InFeF6 (#2) by PBEsol0 -> volume 14.2 Å^3/atom
MgHgTe2 (#122), at a pressure of 2 GPa by r2SCAN -> volume 33.0 Å^3/atom
Zr2VB4 (#71), -2.4% equibiaxial strain in (001) by PBEsol -> volume 10.5 Å^3/atom
Ba2Y2Ag2SeS5 (Cm) by r2SCAN -> volume 25.3 Å^3/atom
TaPd2Pt (P4/mmm) by LDA -> volume 14.8 Å^3/atom
NbMo2Al (Ama2) by PBEsol -> volume 15.6 Å^3/atom
BaHfN2 (P4/nmm) by r2SCAN -> volume 17.9 Å^3/atom
In3Ga3Sb2AsP3 (#8) by r2SCAN+D3(BJ)-ATM -> volume 25.7 Å^3/atom
CdBe3S3Se (#25) by HSE06 -> volume 17.4 Å^3/atom
BaCaNi (#11), -1% uniaxial deformation along [100] by PBEsol -> volume 32.8 Å^3/atom
BC8 Si, +1% equibiaxial strain in (111) by GFN1-xTB (tight binding) -> volume 20.4 Å^3/atom; vs experimental value: unstrained Si (Ia-3): volume 18.26 Å³/atom (diffraction)
Ca2SnTe3 (#164) by r2SCAN -> volume 32.9 Å^3/atom
Ta3Nb2Ag (#123) by AM05 -> volume 17.5 Å^3/atom
LiAs3O8 (#12) by vdW-DF3-opt1 (remark: doubtful: it relaxed to a cell whose proportions differ from the given one's by over 8%) -> volume 11.3 Å^3/atom
In2MnZnF6 (#225), +2% equibiaxial strain in (110) by MACE-MPA-0 (machine-learned potential) -> volume 15.9 Å^3/atom
Ag2CdSnS2Se2 (Fmm2) by HSE06 -> volume 26.5 Å^3/atom
Mg4RhAg (#123), at a pressure of 4.5 GPa by LAK -> volume 17.3 Å^3/atom
TiSiO4 (#13) by r2SCAN -> volume 8.9 Å^3/atom
LaPtAs (I41md), +3% biaxial strain in the (110) plane by HSE06 -> volume 23.3 Å^3/atom
Zr2PdIrCu2In2 (#115) by HSE06 -> volume 17.1 Å^3/atom
Lu2SiO5 (I41/amd) by mBEEF -> volume 14.0 Å^3/atom; vs experimental value: Lu2SiO5 (C2/c): volume 12.86 Å³/atom (293 K, diffraction)
Na2CdSiSe4 (#121) by MACE-MPA-0 (machine-learned potential) -> volume 25.0 Å^3/atom
ZnSc2GeN4 (Pm) by PET-MAD-S 1.6 (machine-learned potential) -> volume 12.9 Å^3/atom
Ba2Sr2P2O (#139) by HSE06 -> volume 28.3 Å^3/atom
Ni5PtCo2 (#139) by r2SCAN -> volume 11.4 Å^3/atom
Zn3Ge (#221) by r2SCAN+D3(BJ)+SOC -> volume 15.2 Å^3/atom
ZrAuIn (#216) by r2SCAN -> volume 22.6 Å^3/atom
Ge2BiNbO6 (#146) by rVV10 -> volume 16.1 Å^3/atom
CsRb2ReO4 (I-4) by PBEsol -> volume 21.7 Å^3/atom
Sc2IrCo (#225) by LDA -> volume 15.0 Å^3/atom
Sr2TeBr2 (#164) by r2SCAN+rVV10 -> volume 34.9 Å^3/atom
Ag2CdSiSeTe3 (#8) by PET-OMat-S (machine-learned potential) -> volume 30.8 Å^3/atom